DFT results

Formula	Symmetry	Case	Method	Remark	Result	expt.
Rh3Ni	R-3m	-	PBEsol+DMFT	-	largest long-lived d-shell local moment in the paramagnetic state 0.268 μB; largest unscreened (instantaneous) d-shell local moment 1.312 μB; m*/m_band 1.502	-
HfRu6Sn	P4/mmm, no. 123	-	PBEsol+SOC	-	density of states within about 0.2 eV of the Fermi energy 1.346 states/eV per atom	-
SrCuSi2	Cmcm, no. 63	-	DFT-PBEsol	-	density of states within about 0.2 eV of the Fermi energy 0.357 states/eV per atom	-
Rb2SbSeCl5	I4mm, no. 107	-	DFT-HSE06	-	mean atomic volume 31.8 A^3/atom	-
ScSCl	Pmmn, no. 59	-	PET-OMAD-S+D3(BJ) (machine-learned potential)	-	mean atomic volume 21.3 A^3/atom	-
MnSn2	I4/mcm, no. 140	+1.2% biaxial strain parallel to (110)	PET-OMat-S (machine-learned potential)	-	strain energy 3.206 meV per atom; average in-plane stress (tensile positive) 2.121 GPa	-
LiIr2AgO6	R3, no. 146	+1% strain applied along the [11-20] axis	vdW-DF-cx	-	calculated band-gap energy 0.00 eV	-
Cd2GeSe4	P1, no. 1	-	DFT-PBEsol	doubtful: it relaxed to a cell whose proportions differ from the given one's by over 8%	calculated band-gap energy 0.19 eV	-
Ag3Cd2BiO6	C2/m, no. 12	-	DFT-r2SCAN	-	bulk modulus B 103 GPa	-
HfNb2P	Cmcm	at 10 GPa	BEEF-vdW	-	density of states within about 0.2 eV of the Fermi energy 0.464 states/eV per atom	-
Mg4SSeTe2	P-4m2	-	SevenNet-l3i5 (machine-learned potential)	-	bulk modulus B 38 GPa	-
Fe4PdAl2	R-3m, no. 166	under 2 GPa pressure	DFT-PBEsol	-	mean atomic volume 12.0 A^3/atom	-
LiSr2AuO4	P4/mmm, no. 123	-	vdW-DF2	-	mean atomic volume 15.1 A^3/atom	-
LaMn2Sn2N	Cmmm, no. 65	-	DFT-PBEsol	-	maximum atom-resolved spin moment 2.621 μB	-
Zn3CuO4	P-43m, no. 215	-	DFT-PBEsol	-	net magnetic moment μ 0.12 μB per atom	-
Ba3ScTi2O9	P-3m1, no. 164	-	DFT-PBEsol	-	E_f -3.17 eV/atom	-
Cs2ScBr5	P4/mmm	-	DFT-HSE06	-	mean atomic volume 42.2 A^3/atom	-
MnAlBSnO6	R3, no. 146	keeping the HgAlBSnO6 lattice	DFT-PBEsol	-	net magnetic moment μ 0.50 μB per atom	-
Pt3Ge	I4/mcm	at 6 GPa	DFT (LDA)	doubtful: the average over energy may be far from the value at the Fermi level itself, and can even change the other way	density of states within about 0.2 eV of the Fermi energy 0.253 states/eV per atom	-
Cu2BiMnSe4	I-42m, no. 121	-	MACE-MPA-0 (machine-learned potential)	-	E_f -0.28 eV/atom	-
Pt3Ni4Ge4	P3m1, no. 156	-	SOGGA	-	density of states within about 0.4 eV of the Fermi energy 0.453 states/eV per atom	-
COTe	R3m, no. 160	-	LC-ωPBE	-	calculated direct band gap 9.090 eV	-
Ba3Sn2O7	Cmmm, no. 65	-	mBEEF	-	calculated band-gap energy 2.53 eV	-
Ca2MnO3	Immm, no. 71	+3.6% strain applied along the [010] axis	optB88-vdW+U	-	maximum atom-resolved spin moment 4.603 μB	-
IrRu7	Fm-3m, no. 225	-	SevenNet-0 (machine-learned potential)	-	speed of sound (longitudinal, polycrystalline) 4.848 km/s; polycrystalline shear wave velocity 1.351 km/s; θ_D^el 190.3 K	-
Hf2NbSe2Te4	P3m1, no. 156	+4.5% equibiaxial strain in (0001), other strain components zero	LDA+SOC	-	density of states within about 0.2 eV of the Fermi energy 0.443 states/eV per atom	-
AlN	Fm-3m	+1.5% uniaxial strain along [001]	WC	-	hole effective mass m_h* harmonically averaged over directions 0.614 m₀	-
Sb4Ta2O11	P-1	-1.5% biaxial strain in the (001) plane	MACE-MPA-0+D3(BJ) (machine-learned potential)	-	mean atomic volume 14.2 A^3/atom	-
Cr2SbTe6	P-31m, no. 162	-	SevenNet-l3i5 (machine-learned potential)	doubtful: it relaxed to a cell whose proportions differ from the given one's by over 8%	E_f -0.17 eV/atom	-
YbCl2	Pnnm, no. 58	-	DFT-r2SCAN	-	mean atomic volume 26.6 A^3/atom	YbCl2 (Pbca): volume 25.61 Å³/atom (diffraction)
FeAu12In3	P4/mmm, no. 123	-	DFT-PBEsol	-	E_f -0.04 eV/atom	-
FeCoPd	Pnma, no. 62	-	PET-OMat-S (machine-learned potential)	-	lowest zone-center optical phonon frequency (negative if imaginary) 103.3 cm⁻¹	-